First-principles data

Measurements on Ar (Fm-3m) find an electron mass of 0.5 m_e (solid, from Wannier series of Xe impurity, impurity exciton spectra). At the GLLB-SC level, fcc argon (remark: doubtful: the result may owe much to the strain of another method's geometry) shows a CBM effective mass of 0.66 m0. According to DFT (PBEsol), Cu2LuO4 in I4_1/a, tetragonal has an E_f of -1.74 eV per atom. According to SCAN, TiSnPb2O6 in Fm-3m, cubic has a calculated direct band gap of 3.003 eV. According to PET-MAD-S 1.6+D3(BJ) (machine-learned potential), YBaSe2F in P4/mmm, tetragonal has an E_f of -2.92 eV per atom. According to DFT (PBEsol), delafossite copper(I) gallium oxide (+1.5% [11-20] uniaxial strain, lateral dimensions fixed) has an energy difference ΔE with respect to the unstrained lattice of 1.593 meV/atom and a uniaxial stress (tension positive) of 3.457 GPa. According to DFT (PBEsol), Ag3AsS3Te in R3m, rhombohedral has a calculated direct band gap of 0.330 eV. According to DFT (PBEsol), Cu6TaVTe8 in P-4m2 (+3% biaxial strain in the (110) plane) has a CBM effective mass of 1.11 m0. At the hybrid DFT (HSE06) level, LiC2Se2 in C2/m, monoclinic shows a calculated direct band gap of 1.533 eV and a harmonic mean of the directional hole effective masses of 0.565 m0. According to DFT (r2SCAN), Sc2Sr3O6 in I4/mmm, tetragonal (under +4.5% shear between [100] and [001]) has a CBM effective mass of 1.32 m0. According to DFT (PBEsol), Fe2UP2 in P4/nmm, tetragonal (biaxially strained by +1.5% in the (001) plane, cell otherwise fixed) has a density of states within about 0.2 eV of the Fermi energy of 1.048 states/eV per atom, a spin polarization ratio near the Fermi energy of 46.43 %, a largest atomic spin magnetic moment of 0.408 Bohr magnetons, an energy difference ΔE with respect to the unstrained lattice of 8.946 meV/atom and a half-trace of the in-plane stress tensor (compression negative) of 6.979 GPa. Experiment gives LaCl3 (P63/m) a band gap of 7.0 eV. According to revM06, LaCl3 in P63/mmc has a calculated direct band gap of 7.039 eV. In the lab, Co (P63/mmc) shows a band gap of 0 eV (a metal, no gap). At the HISS level, epsilon-cobalt metal in P4_132, cubic shows a calculated E_gap of 0.00 eV. At the HSE03 level, CaAl2As2 in P63/mmc shows a calculated E_gap of 0.66 eV. As measured, FePd3 (Pm-3m) has a saturation moment per atom of 1.09 μB (experimental moment per formula unit). According to DFT (PBEsol), FePd3 in Pmmn (spins parallel) has a magnetic moment of 1.06 Bohr magnetons per atom. According to DFT (r2SCAN), Nb4Si4BiSb3 in I4mm, tetragonal has an E_f of -0.39 eV per atom. According to DFT-LDA, VZr3O in Cmcm, orthorhombic (magnetic moments reversed on every other (001) plane) has a density of states within about 0.2 eV of the Fermi energy of 1.184 states/eV per atom and a largest atomic spin magnetic moment of 0.800 Bohr magnetons.